First-principles data

Q: What does r²SCAN give for CuHTi (P4/nmm, tetragonal)?
A: The crystal density is 6.11 g/cm³, the energy relative to competing phases is 41 meV atom⁻¹, the cohesive energy is 3.93 eV per atom and the electronic density of states at the Fermi level N(E_F) is 0.41 per eV per atom.

Task: estimate the PBEsol, harmonic result for OsBeGe (Fdd2) (element: Ge).
Answer: softest optical mode frequency at q = 0 in GGA-PBEsol (negative if unstable) 139 1/cm, PBEsol wavenumber of the highest mode at q = 0 with no LO-TO correction 519 1/cm, PBEsol frequency of the softest cell-doubling mode (negative values denote imaginary modes) 82 1/cm, most negative phonon frequency (PBEsol, 0 if no imaginary modes) 0 1/cm, ω_max (PBEsol phonons) 534 1/cm and mean vibrational frequency calculated with the PBEsol functional 268 1/cm

Q: What does r²SCAN give for Pb2Se4Si (P2/c, monoclinic) (remark: or more)?
A: The effective hole mass m_h* along the direction of largest mass is 50 m0.

Task: estimate the HSE result for CuNbS2 (P63mc, hexagonal).
Answer: computed minimum direct energy gap 1.66 eV, crystal density 5.61 g/cm³ and energy relative to competing phases 6 meV atom⁻¹

Task: estimate the r2SCAN+rVV10 result for TaO2(ClO2) (P321) (remark: without LO-TO splitting).
Answer: highest Γ-point phonon frequency 947 1/cm

Q: What does r2SCAN with spin-orbit coupling give for BiSCl (Pnma)?
A: The VBM spin splitting (r2SCAN) is 0.000 meV, the Rashba parameter at the VBM (r2SCAN) is 0.00 eV Å, the CBM spin splitting (r2SCAN) is 0.000 meV, the r²SCAN conduction-band-edge Rashba constant is 0.00 eV Å and the r2SCAN VBM valley splitting is 0.000 meV.

Task: estimate the r2SCAN+rVV10 result for CdCu2Se4Ti (I-42m, tetragonal) (remark: without LO-TO splitting).
Answer: highest Γ-point phonon frequency 330 1/cm

Q: What does r2SCAN+rVV10 give for K2Na2Se3S3 (P21)?
A: The wavenumber of the lowest optical phonon at the Γ point is 29 1/cm and the maximum zone-center phonon frequency with LO-TO splitting is 382 1/cm.

Task: estimate the r2SCAN+rVV10 result for K3Mg2Cl7 (I4/mmm) (remark: without LO-TO splitting).
Answer: highest Γ-point phonon frequency 315 1/cm

Q: What does r²SCAN give for N2SrTi (P4/nmm, tetragonal)?
A: The ion-clamped dielectric constant is 7.25, the wavenumber of the lowest optical phonon at the Γ point is 113 1/cm and the maximum zone-center phonon frequency with LO-TO splitting is 848 1/cm.

Q: What does r²SCAN give for Sc2Se3 (R-3, rhombohedral)?
A: The magnetization M is 0.00 μB per atom.

Task: estimate the r2SCAN+U result for CCTO (CaCu3O12Ti4).
Answer: crystal density 5.04 g/cm³ and energy relative to competing phases 11 meV atom⁻¹

Q: What does r2SCAN+rVV10 give for La2PbSe4 (I-42d, tetragonal)?
A: The electron density-of-states effective mass is 0.82 m0, the minimum directional electron effective mass is 0.30 m0, the m*_e along the heaviest axis is 0.77 m0, the vertical energy gap from the conduction band edge to the next band up is 0.61 eV, the hole density-of-states effective mass is 6.02 m0 and the effective hole mass m_h* along the direction of smallest mass is 1.16 m0.

Q: What does PET-OMat, anharmonic (SCPH), at 300 K, on a structure that the potential relaxed and DFT didn't give for HHfP3Sr3 (Pm-3m, cubic) (temperature: 300)?
A: The MLIP-based SCPH volume V at T = 300 K is 24.78 Å³ per atom.

Q: What does r²SCAN give for Ac3Th (P4/mmm, tetragonal)?
A: The crystal density is 9.06 g/cm³, the energy relative to competing phases is 96 meV atom⁻¹, the cohesive energy is 4.05 eV per atom and the electronic density of states at the Fermi level N(E_F) is 1.64 per eV per atom.

Q: What does r²SCAN give for Ni3InC (Pm-3m)?
A: The magnetization M is 0.00 μB per atom.

Task: estimate the r2SCAN+rVV10 result for Ba2IN (R-3m, rhombohedral).
Answer: crystal density 5.51 g/cm³, energy relative to competing phases -26 meV atom⁻¹ and cohesive energy 3.99 eV per atom

Q: What does r2SCAN+rVV10 give for CdCl2-type Br2Cd (R-3m, rhombohedral)?
A: The crystal density is 5.24 g/cm³, the energy relative to competing phases is -110 meV atom⁻¹ and the cohesive energy is 2.48 eV per atom.
Experimentally, it has a density of 5.2 g/cm³ (298 K) and a cohesive energy of 2.27 eV per atom.

Q: What does r²SCAN give for Ba3Ti3O6(BO3)2 (P-62m)?
A: The crystal density is 4.99 g/cm³, the energy relative to competing phases is 14 meV atom⁻¹ and the cohesive energy is 6.55 eV per atom.

Q: What does r2SCAN, from the optical spectrum give for Ni3GaC (Pm-3m)?
A: The free-carrier plasma energy is 4.06 eV.

Q: What does r2SCAN+rVV10 give for AgFeSe2 (Pmc21, orthorhombic)?
A: The V/N is 23.6 Å³ per atom.

Q: What does r²SCAN give for PbFCl-type CaHCl (P4/nmm)?
A: The E_f is -1.75 eV per atom.
Experiment gives CaHCl (P4/nmm) a formation enthalpy of -504.2 kJ/mol (at 298 K).

Task: estimate the r²SCAN result for NaMg3In2 (P4/mmm).
Answer: crystal density 3.78 g/cm³, energy relative to competing phases 44 meV atom⁻¹, cohesive energy 1.95 eV per atom and electronic density of states at the Fermi level N(E_F) 0.39 per eV per atom

Task: estimate the r²SCAN result for rock-salt NY (temperature: 300).
Answer: max. principal κ_L (300 K, BTE, r2SCAN) 21.25 W/(m·K), lattice thermal conductivity along the least conductive direction at 300 K (BTE, r2SCAN) 21.25 W/(m·K), lattice thermal conductivity anisotropy ratio κ_max/κ_min at 300 K (BTE, r2SCAN) 1.00, isotopically pure average lattice thermal conductivity at 300 K (r2SCAN, BTE) 21.25 W/(m·K), mean relative phonon linewidth at 300 K (BTE, r2SCAN) 1.8 % and ratio of coherence conductivity κ_c to total lattice thermal conductivity κ_L at 300 K (BTE with the r2SCAN functional) 1 %